DFT (r2SCAN) gives Ta2TeSe2 (P21/m) a 5d-projected electron count per Ta site in the occupied bands of 4.1, an occupied Ta 5d band centre relative to E_F of -2.88 eV, a 5s-projected electron count per Te site in the occupied bands of 1.7, an occupied Te 5s band centre relative to E_F of -12.24 eV, a 5p-projected electron count per Te site in the occupied bands of 4.3 and an occupied Te 5p band centre relative to E_F of -3.92 eV.

DFT (r2SCAN) gives SmPN3 (C2/c) an average Sm Bader charge of 2.07 e, an average P Bader charge of 3.57 e and an average N Bader charge of -1.88 e.

DFT (r2SCAN) predicts that IrSc3O7 (C222_1) has a 3d-projected electron count per Sc site in the occupied bands of 1.1, a barycentre of the filled part of the Sc 3d band referenced to the valence band edge E_v of -3.34 eV, a 5d-projected electron count per Ir site in the occupied bands of 6.3, a barycentre of the filled part of the Ir 5d band referenced to the valence band edge E_v of -4.31 eV, a 2p-projected electron count per O site in the occupied bands of 4.9 and a barycentre of the filled part of the O 2p band referenced to the valence band edge E_v of -3.28 eV.

DFT (r2SCAN) predicts that FeSc2 (I4/mmm) has a modulus of hydrostatic compression of 66.6 GPa.

DFT (r2SCAN) predicts that Al3Co3Si4 (Im-3m) has a stiffness matrix element C11 of 294 GPa, a stiffness matrix element C12 of 93.7 GPa and a stiffness matrix element C44 of 43.3 GPa.

r²SCAN+rVV10 predicts that Li2SnCl6 (P-31m) has an electron DOS effective mass of 0.96 m_e, an effective density of states in the conduction band at 300 K of 2.4e+19 per cm³, a splitting between the lowest and second-lowest conduction bands of 3.54 eV, a valence-band hole effective mass of 3.3 m_e, a hole DOS effective mass of 7.3 m_e and an effective density of states for holes at T = 300 K of 4.9e+20 per cm³.

DFT (r2SCAN) gives half-Heusler SnPtU a volume per atom of 24.7 Å3/atom. Measurements on it find a volume of 24.14 Å³/atom (diffraction).

r²SCAN+rVV10 gives ZrY2Sb3 (I4/mmm) a volume per atom of 27.7 Å3/atom.

DFT (r2SCAN) gives YPbIO6 (P-31c) a stiffness matrix element C11 of 192 GPa, a stiffness matrix element C12 of 107 GPa, a stiffness matrix element C13 of 55.6 GPa, a stiffness matrix element C33 of 77.0 GPa, a stiffness matrix element C44 of 38.1 GPa and a stiffness matrix element C15 of 10.9 GPa.

DFT (r2SCAN) gives Ni5Te (P-62m) a logarithmic derivative of the magnetic moment with respect to volume of 5.28 and a modulus of hydrostatic compression of 179 GPa.

DFT (r2SCAN) predicts that Ga9Zr2Mg (P4/mmm) has a DOS at the Fermi level of 0.41 per eV per atom.

r²SCAN+rVV10 predicts that In2CuAgTe4 (I-42m) has a zz component of the Ag electric-field-gradient tensor in its principal axis system of 0.52 ×10²¹ V/m², an Ag quadrupolar asymmetry parameter η_Q of 0.00, a zz component of the Cu electric-field-gradient tensor in its principal axis system of -1.08 ×10²¹ V/m², a Cu quadrupolar asymmetry parameter η_Q of 0.00, a magnitude of C_Q(Cu) of 5.77 MHz and a highest pure quadrupole resonance frequency of copper of 2.88 MHz.

DFT (r2SCAN) gives Y2LiRbO4 (Cmcm) a 4p-projected electron count per Rb site in the occupied bands of 5.9, a barycentre of the filled part of the Rb 4p band referenced to the valence band edge E_v of -9.21 eV, a 4d-projected electron count per Y site in the occupied bands of 1.3, a barycentre of the filled part of the Y 4d band referenced to the valence band edge E_v of -1.84 eV, a 2p-projected electron count per O site in the occupied bands of 5.1 and a barycentre of the filled part of the O 2p band referenced to the valence band edge E_v of -1.28 eV.

DFT (r2SCAN) gives Hf3Zr (Imm2) a real part of the dielectric function at 633 nm of 4.4 and a dielectric loss factor ε″ at 633 nm wavelength of 30.

DFT (r2SCAN) gives Al3Cu2PtZr3 (P-62m) a worst-axis ρ_0λ of 37.9 ×10⁻¹⁶ Ω m².

DFT (r2SCAN) predicts that Ga4Rh2NiCa (R-3m) has a mean Bader basin volume V_Bader of Ca of 14.8 Å^3, a mean Bader basin volume V_Bader of Ni of 11.8 Å^3, a mean Bader basin volume V_Bader of Rh of 20.5 Å^3 and a mean Bader basin volume V_Bader of Ga of 16.2 Å^3.

DFT (r2SCAN) gives AlAuPdMn (F-43m) a Mn magnetic moment of 4.11 Bohr magnetons, a Pd magnetic moment of 0.11 Bohr magnetons, an Au magnetic moment of 0.06 Bohr magnetons and an Al magnetic moment of -0.04 Bohr magnetons.

DFT (r2SCAN) gives VPaO4 (Cmmm) a magnitude of the spin contribution to the vanadium magnetic moment in the presence of SOC of 1.49 Bohr magnetons and a total spin magnetic moment with spin-orbit coupling of 2.00 μB per formula unit.

DFT (r2SCAN) gives Ba3Zn2Ge3 (Cmcm) an absorption cross section per particle volume (C_abs/V) for a small sphere immersed in water, 400 to 700 nm of 11 μm²/μm³ and an absorption cross section per particle volume (C_abs/V) for a small sphere immersed in water, 700 to 1350 nm of 2.8 μm²/μm³.

r²SCAN+rVV10 shifted to the HSE06 gap predicts that SrLiK2Cl5 (Cmc2_1) has a long-wavelength limit of the optical refractive index n_∞ of 1.62, an ε_∞ of 2.62, a real part of the complex refractive index at 589 nm of 1.64, an optical anisotropy Δn in the long-wavelength limit of 0.011, a birefringence at a wavelength of 589 nm of 0.011 and an Abbe number (ν_d) of 51.

DFT (r2SCAN) predicts that Ag3La5 (P6_3/mcm) has a real part of the dielectric function at 633 nm of -12 and a dielectric loss factor ε″ at 633 nm wavelength of 16.

r²SCAN+rVV10 gives C12H8Cu2N4S3 (P2/c) a hole DOS effective mass of 5.9 m_e, an effective density of states for holes at T = 300 K of 3.6e+20 per cm³ and a splitting of the top two valence bands of 0.00 eV.

r²SCAN+U predicts that NiSr3Ge2O8 (P-3m1) has a formation energy of -2.48 eV/atom.

DFT (r2SCAN) predicts that Ga2Sc3 (I4/mcm) has a L* of 77, a CIE 1976 a* coordinate of 3, a b* value of 5 and a CIELAB chroma C* of 6.